With HSE, we obtain for Mg2Cd2ZnSe5 (Imm2) (at the lattice parameters of Mg2Cd2ZnS5) an onset of strong absorption (10 per μm) of 4.165 eV, a reflectance at 589 nm of 16.82 %, a refractive index at 589 nm of 2.391, an extinction coefficient at 589 nm of 0.000, a refractive index at 193 nm of 3.006 and an extinction coefficient at 193 nm of 1.853. Experimentally, C13H10N4O5 (C2) has a volume of 9.89 Å³/atom (120 K, diffraction). Calculations on C13H10N4O5 (C2) with HSE06+D3 yield a volume of 9.8 Å³ per atom. With r²SCAN, we obtain for Cd6SnS3Se4 (Cm) a density of states within about 0.4 eV of the Fermi level of 0.052 states/eV per atom. Calculations on AuZn5 (Cmmm) with WC yield a calculated band gap of 0.00 eV.